First-principles data

Crystal, Space group, System, Method, Result, measured
Nb2CN, No. 47, -, DFT (PBE), lattice constant a 3.139 Å; lattice constant b 6.311 Å; lattice constant c 8.925 Å; density 7.957 g/cm³; mean distance to the nearest neighbour 2.206 Å, -
LiCoCrF6, No. 163, -, PBE+U, lattice constant a 5.069 Å; lattice constant c 9.001 Å, -
Mo2S3Se, -, 2D form, DFT (PBEsol), lattice constant a 3.171 Å; lattice constant b 5.488 Å; mean distance to the nearest neighbour 2.409 Å; height between the outermost atoms 3.272 Å, -
GaAlNP, No. 26, -, DFT (PBEsol), lattice constant a 3.506 Å; lattice constant b 6.038 Å; lattice constant c 5.686 Å; density 3.909 g/cm³; mean distance to the nearest neighbour 2.042 Å; shortest distance from Al to its first shell of neighbours 1.901 Å, -
Zn2PH, No. 187, at 4 GPa, r2SCAN meta-GGA, lattice constant a 3.917 Å; lattice constant c 4.588 Å; density 4.433 g/cm³; mean distance to the nearest neighbour 2.261 Å; shortest distance from P to its first shell of neighbours 2.261 Å; longest distance from P to its first shell of neighbours 2.294 Å, -
Hf2ZrTaSe8, No. 10, +1% uniaxial strain along [010], r²SCAN+D3(BJ), lattice constant a 6.378 Å; lattice constant b 3.715 Å; lattice constant c 12.38 Å; density 7.140 g/cm³; mean distance to the nearest neighbour 2.639 Å; shortest distance from Ta to its first shell of neighbours 2.608 Å, -
MnFePtNi5, Pmmm, -, DFT (PBEsol), lattice constant a 3.558 Å; lattice constant b 5.057 Å; lattice constant c 5.075 Å; density 10.90 g/cm³; mean distance to the nearest neighbour 2.474 Å, -
Au, -, -, DFT (PBEsol), lattice constant a 4.104 Å; density 18.92 g/cm³; mean distance to the nearest neighbour 2.902 Å, "a = 4.079 Å (fcc, 298 K, X-ray diffraction), density = 19.3 g/cm³ (fc cubic, 293 K)"
Ni4Al2BiSb, Pm, -0.5% uniaxial strain along [001], DFT-LDA, lattice constant a 5.243 Å; lattice constant b 3.844 Å; lattice constant c 5.728 Å; density 8.911 g/cm³; mean distance to the nearest neighbour 2.447 Å; shortest distance from Ni to its first shell of neighbours 2.377 Å, -
SnBiSbS4, No. 119, at 3 GPa, DFT (PBE), lattice constant a 5.582 Å; lattice constant c 11.04 Å; density 5.577 g/cm³; mean distance to the nearest neighbour 2.750 Å; shortest distance from S to its first shell of neighbours 2.696 Å; longest distance from S to its first shell of neighbours 2.824 Å, -
novgorodovaite (CaCH2O3Cl), -, +2% biaxial strain in the (001) plane, r2SCAN meta-GGA, lattice constant a 10.00 Å; lattice constant b 7.474 Å; lattice constant c 6.986 Å; density 2.370 g/cm³; mean distance to the nearest neighbour 1.425 Å; shortest distance from C to its first shell of neighbours 1.263 Å, "CaCH2O3Cl (C2/m): b = 7.38 Å (single crystal, 297 K, single-crystal X-ray diffraction, on the paper's own axes)"
AsF5, No. 87, at 1 GPa, PBE+D3(BJ), lattice constant a 6.319 Å; lattice constant c 3.848 Å; density 3.672 g/cm³; mean distance to the nearest neighbour 1.759 Å; shortest distance from F to its first shell of neighbours 1.726 Å; longest distance from F to its first shell of neighbours 1.924 Å, -
In2TeS, No. 46, -1.2% biaxial strain in the (001) plane, DFT (PBEsol), lattice constant a 6.660 Å; lattice constant b 8.030 Å; lattice constant c 8.173 Å; density 5.916 g/cm³; mean distance to the nearest neighbour 2.782 Å; shortest distance from Te to its first shell of neighbours 2.817 Å, -
NbMo2ReS8, P-6m2, -0.8% biaxial strain in the (0001) plane, PBE+D3(BJ), lattice constant a 3.177 Å; lattice constant c 23.79 Å; density 5.810 g/cm³; mean distance to the nearest neighbour 2.409 Å; shortest distance from S to its first shell of neighbours 2.387 Å; longest distance from S to its first shell of neighbours 2.439 Å, -
MgLaLuO4, I4mm, at 12 GPa, r2SCAN meta-GGA, lattice constant a 3.724 Å; lattice constant c 11.85 Å; density 8.127 g/cm³; mean distance to the nearest neighbour 2.023 Å; shortest distance from O to its first shell of neighbours 1.863 Å; longest distance from O to its first shell of neighbours 2.230 Å, -
TaNbVN3, P3m1, -, DFT (PBE), lattice constant a 2.901 Å; lattice constant c 8.431 Å; density 9.914 g/cm³; mean distance to the nearest neighbour 2.170 Å; shortest distance from Ta to its first shell of neighbours 2.214 Å; longest distance from Ta to its first shell of neighbours 2.217 Å, -